Calculated properties

r²SCAN predicts that Li₂BaTa₂O₇ (lithium barium tantalum oxide) (I4/mmm) (uniaxial [110] strain of +1.5%) (remark: doubtful) has a hole mass (harmonic mean over directions) of 1.421 m_e.
LDA gives ZnAl₂P₂I₂ (R3m) (P = 1 GPa) a volume of 24.7 Å³ per atom.
PBE predicts that half-Heusler ScAuSn (F-43m) has a longitudinal speed of sound in a polycrystal of 4.144 km/s, a transverse speed of sound in a polycrystal of 2.256 km/s and an elastic Debye temperature of 263.6 K.
PBE predicts that Cd4S3Se (Pm) has an electron effective mass of 0.11 electron masses.
PBE predicts that a 2D slab of TaS₂ (tantalum(IV) sulfide) (in-plane strain: -1.5%, biaxial) has a lowest optical phonon at the zone centre (negative if imaginary) of 224.6 cm⁻¹.
rev-vdW-DF2 gives PbZnO2 (P4mm) (+2.4% uniaxial strain along [110], other dimensions held) a calculated band gap of 1.57 eV.
LAK predicts that intermetallic BaZrAl₈ (C2/m) has a density of states within about 0.2 eV of the Fermi level of 0.329 states/eV per atom.
LDA gives V₂SSe₃ (P3m1) (with the lattice vectors of W₂SSe₃) a magnetic moment of 0.19 μB per atom.
LDA gives rock-salt titanium mononitride a bulk modulus of 326 GPa. In the lab, it shows a bulk modulus of 292 GPa.
PBE+D3(BJ) predicts that HfSSe (C2/m) has a volume of 23.0 Å³ per atom.
Stillinger-Weber (force field) gives Cd₂Hg₆SeSTe₆ (R3m) a volume of 31.8 Å³ per atom.
MS2 predicts that NaTaO₃ (sodium tantalum oxide) (R3c) (remark: doubtful: it includes the strain energy of another functional's geometry) has a formation energy of -2.64 eV per atom. When NaTaO3 (orthorhombic perovskite, Pnma) is measured, the formation enthalpy is -1378 kJ/mol (powder, 298 K, oxide melt solution calorimetry with thermochemical cycle).
PBEsol predicts that IrRhAl6 (P-6m2) has a calculated band gap of 0.00 eV.
PBEsol gives Al₄Hf₃C₆ (aluminum hafnium carbide) (R-3m) ((0001) in-plane biaxial strain of -1.5%) a volume of 11.5 Å³ per atom.
r²SCAN gives MgCdZnTe₃ (magnesium cadmium zinc telluride) (P3m1) ((0001) in-plane biaxial strain of +1%) a static dielectric constant of 9.7.
PBEsol gives WSTe (R3m) (remark: doubtful: it includes the strain energy of another functional's geometry) a formation energy of -0.41 eV per atom.
PET-OMat-S+D3(BJ) (machine-learned potential) gives Cd₆ZnSTe₆ (Cm) a formation energy of -0.39 eV per atom.
MACE-MPA-0 (machine-learned potential) predicts that W6RhPt (P4/mmm) has a shear modulus (Hill average) of 70.90 GPa, a Young's modulus (Hill average) of 196.3 GPa, an elastic constant C11 of 344.6 GPa, an elastic constant C12 of 253.9 GPa, an elastic constant C13 of 250.6 GPa and an elastic constant C33 of 347.9 GPa.
r²SCAN+rVV10 predicts that TiS₂ (titanium(IV) sulfide) (P-3m1) ((0001) in-plane biaxial strain of +1.5%) has a calculated band gap of 0.25 eV. When unstrained TiS2 (CdI2 type, P-3m1) is measured, the band gap is 0.3 eV (single crystal).
MACE-MPA-0 (machine-learned potential) predicts that SnPb₂Ge₃ (tin lead germanide) (I-4m2) has a shear modulus (Hill average) of 13.35 GPa, a Young's modulus (Hill average) of 35.40 GPa, an elastic constant C11 of 55.67 GPa, an elastic constant C12 of 18.12 GPa, an elastic constant C13 of 27.85 GPa and an elastic constant C33 of 45.33 GPa.
PBE gives Al₃O₄ (aluminum oxide) (Imma) (P = 3 GPa) a lattice constant a of 5.534 Å, a lattice constant b of 6.061 Å, a lattice constant c of 8.081 Å, a density of 3.552 g/cm³, a mean distance to the nearest neighbour of 1.916 Å and a shortest distance from Al to its first shell of neighbours of 1.885 Å.
PBE+D3(BJ) gives SrBiS₂F (P4/nmm) (remark: without LO-TO splitting) a highest zone-center phonon of 371 cm⁻¹.
GFN1-xTB (tight binding) gives wurtzite SiGe (P63mc) (-3% uniaxial strain along [11-20]) an energy relative to the unstrained cell of 7.614 meV/atom and a uniaxial stress, positive in tension of -3.578 GPa.
SevenNet-0 (machine-learned potential) gives Cd₃HgTe₄ (cadmium mercury telluride) (Pm) (uniaxial [010] strain of -3%) an energy relative to the unstrained cell of 2.822 meV/atom and a uniaxial stress, positive in tension of -0.785 GPa.